How well do first-principles methods describe Ba3Ge2N2 (P21/m)?

### Volume
| source | value | notes |
|---|---|---|
| r2SCAN+rVV10 | 25.58 Å³/atom | calculated |
| r²SCAN | 26.04 Å³/atom | calculated |
| GGA-PBE | 26.36 Å³/atom | calculated |
| measured | 25.83 Å³/atom | diffraction |